Computed values

SrYSi [P4/nmm, tetragonal] by AM05 -> volume 30 Å^3/atom
CSi3 [P2/m, monoclinic] by optB88-vdW -> N(E) within ~0.2 eV of EF 0.181 states/eV per atom
TiZr2Zn3 [P4/mmm, tetragonal] by PBEsol -> stiffness matrix element C33 154.5 GPa, stiffness matrix element C44 86.34 GPa, Poisson's ratio νH in the Hill approximation 0.310, isotropic aggregate VP 5.215 km/s, transverse sound velocity vt of the polycrystalline aggregate 2.736 km/s, Debye temperature derived from elastic moduli 355.4 K
AlVO4 [F-43m, cubic], pressure: 1.5 GPa by HSE12s -> calculated smallest direct gap 5.588 eV
Pt2PdB [Imma, orthorhombic] by HSE06 -> N(E) within ~0.4 eV of EF 0.364 states/eV per atom
Au2SiS3 [Cmc2_1, orthorhombic] by r2SCAN -> volume 24 Å^3/atom
2H-MoTe2 [P6_3/mmc, hexagonal] by vdW-DF-cx -> volume 25 Å^3/atom [observed: volume 24.96 Å³/atom (diffraction)]
Rb2TlPO4 [Imm2, orthorhombic] by PBEsol (remark: doubtful) -> harmonic mean of the directional hole effective masses 1.596 m0
Ca4GeTe5 [I4/mmm] by r2SCAN -> conduction-band effective mass 0.15 m0
La2AgCuSi2 [P-6m2, hexagonal] by PBEsol (remark: without LO-TO splitting) -> top zone-centre optical mode 301 1/cm
NiAsSe [Pmn2_1, orthorhombic] by r2SCAN -> lowest zone-center optical phonon frequency (negative if imaginary) 114.3 1/cm
Co4AlSi3 [Im-3m, cubic] by r2SCAN -> N(E) within ~0.4 eV of EF 0.158 states/eV per atom, spin polarization ratio near the Fermi energy 48.49 %, highest Gamma-point phonon wavenumber of the calculated cell 416.4 1/cm, maximum site-projected spin moment 0.882 μB, ΔH_mix relative to CoSi (Pm-3m) and CoAl (Pm-3m) -76.31 meV/atom
MgZn3O4 [I-42m, tetragonal], uniaxial strain ∥ [100]: -0.5% by r2SCAN -> c-axis lattice parameter 9.127 Å, mass per unit volume 4.990 g/cc, mean nearest-neighbour distance 1.966 Å, shortest Mg–X distance (X in the first shell) 1.959 Å, distance from Mg to its farthest first-shell neighbor 1.959 Å, mean transverse normal strain 0.215 %
NbVFe [Imma, orthorhombic] by r2SCAN -> lowest zone-center optical phonon frequency (negative if imaginary) 102.0 1/cm
Sc6NiRu2Ir3 [C2/m, monoclinic], uniaxial strain ∥ [010]: +1% by PBEsol -> volume 16 Å^3/atom
InCuSe2 [R-3m] by optPBE-vdW -> volume 28 Å^3/atom [observed: InCuSe2 (I-42d): volume 24.30 Å³/atom (293 K, diffraction)]
Ga4PAsSb2 [I-4, tetragonal] by r2SCAN (remark: without LO-TO splitting) -> top zone-centre optical mode 341 1/cm
AgHg2BSe4 [I-4, tetragonal], under biaxial strain of -1.6% in the (001) plane by MACE-MPA-0 (machine-learned potential) -> elastic strain energy 1.769 meV/atom, mean in-plane stress σ∥ (positive = tensile) -0.723 GPa
BN [F-43m], +3.6% uniaxial strain along [001] by r2SCAN -> volume 6 Å^3/atom [observed: unstrained BN (F-43m): volume 5.91 Å³/atom (diffraction)]
Ta2MoSe4Te2 [P3m1, trigonal], uniaxial strain ∥ [11-20]: -3.6% by MS1 -> N(E) within ~0.2 eV of EF 0.595 states/eV per atom
CoSi2 [I4/mcm, tetragonal], pressure: 1.5 GPa by r2SCAN -> lowest zone-center optical phonon frequency (negative if imaginary) 180.8 1/cm
NaGeSb [R3m, rhombohedral] by vdW-DF -> G_Hill 13.99 GPa, E_VRH 35.35 GPa, stiffness matrix element C11 55.12 GPa, stiffness matrix element C12 12.28 GPa, stiffness matrix element C13 15.56 GPa, stiffness matrix element C33 32.33 GPa
Cu2ZnSnS4 [I-4], -2.4% biaxial strain in the (001) plane by HSE06 -> calculated smallest direct gap 1.326 eV
Pb3Sn2S4Se [R3m, rhombohedral], under biaxial strain of +0.8% in the (0001) plane by r2SCAN -> lowest zone-center optical phonon frequency (negative if imaginary) -59.41 1/cm
LiScSe2 [P-3m1, trigonal] by r2SCAN -> mass per unit volume 4.221 g/cc, mean nearest-neighbour distance 2.729 Å, a 3.827 Å, c-axis lattice parameter 6.510 Å, mean Se-site bond distance (CN = 6) 2.744 Å
CuAu [Pmma, orthorhombic] by N12 -> N(E) within ~0.2 eV of EF 0.275 states/eV per atom, average Fermi velocity 10.63 10⁵ m/s
Zr2CoNi [P2_1/m, monoclinic] by optB88-vdW (remark: doubtful: it includes the strain energy of another functional's geometry) -> formation energy -0.5 eV atom⁻¹
SrAgF4 [I4/mcm, tetragonal] by SevenNet-l3i5 (machine-learned potential) -> formation energy -2.6 eV atom⁻¹
TaPt [P4/nmm, tetragonal] by PBEsol -> electron-phonon resistivity at 300 K 15 μΩ cm
BaAuO2 [P63/mmc] by HISS -> volume 23 Å^3/atom
Cd2SiO4 [P-3m1, trigonal], in the Zn2SiO4 lattice by r2SCAN -> mean nearest-neighbour distance 1.743 Å, mean Cd-site bond distance (CN = 6) 2.158 Å
CsCl-type PdAl, under +1.12% shear between [110] and [001] by MEAM (force field) -> lowest zone-center optical phonon frequency (negative if imaginary) 251.4 1/cm